compound & space group & system & observed & functional & remark & result \\
\hline
YPt2Zn3 & Imm2 & - & - & DFT-PBEsol & without LO-TO splitting & ω$_{max}$(Γ) 290 cm⁻¹ \\
NiGdAs & P6$_3$/mmc & - & - & DFT-PBEsol & without LO-TO splitting & ω$_{max}$(Γ) 271 cm⁻¹ \\
KRbZnSe2 & Ima2 & - & - & DFT-r2SCAN & doubtful & directionally averaged hole effective mass (harmonic mean) 1.626 m_0 \\
Mg2LaTaO6 & P21/c & - & - & DFT-r2SCAN & - & mean distance between the magnesium site and the 6 closest atoms 2.204 Å \\
V5Ir & Cmmm & - & - & r2SCAN-L & - & density of electronic states g(E) within roughly 0.2 eV on either side of the Fermi level 0.801 states/eV per atom \\
B$_5$As$_2$Sb$_3$ & Imm2 & - & - & PET-OMat-S (machine-learned potential) & - & lowest optical-branch frequency at the BZ center (negative for an imaginary mode) 103.4 cm⁻¹ \\
InY$_2$RbS$_4$ & P-6m2 & +2% (11-20) biaxial strain & - & CHGNet 0.3.0 (machine-learned potential) & - & E$_{strained}$ − E$_{unstrained}$ 1.368 meV atom⁻¹; average in-plane normal stress (+ tensile, − compressive) 0.751 GPa \\
PtTa & Cmcm & -3% (010) biaxial strain & - & DFT-PBEsol & doubtful & E$_{strained}$ − E$_{unstrained}$ 36.64 meV atom⁻¹ \\
ordered In$_{0.6}$Ga$_{0.4}$P$_{0.6}$As$_{0.4}$ & R3m & - & - & DFT-r2SCAN & - & lowest optical-branch frequency at the BZ center (negative for an imaginary mode) 36.60 cm⁻¹ \\
AlHfSr$_2$O$_6$ & Fm-3m & - & - & MACE-MPA-0 (machine-learned potential) & - & bulk elastic modulus 149 GPa \\
ordered Cd$_{0.5}$Zn$_{0.5}$S$_{0.5}$Se$_{0.5}$ & P3m1 & - & Cd0.5Zn0.5S0.5Se0.5 (wurtzite, P63mc): band gap = 2.45 eV (film, 300 K, optical transmission) & DFT-r2SCAN & - & theoretical E$_{gap}$ 1.4 eV \\
SnSi4Ge2C & Pm & +2% biaxial strain in the (001) plane & - & optPBE-vdW & - & density of electronic states g(E) within roughly 0.2 eV on either side of the Fermi level 0.121 states/eV per atom; E$_{strained}$ − E$_{unstrained}$ 8.166 meV atom⁻¹; average in-plane normal stress (+ tensile, − compressive) 3.167 GPa \\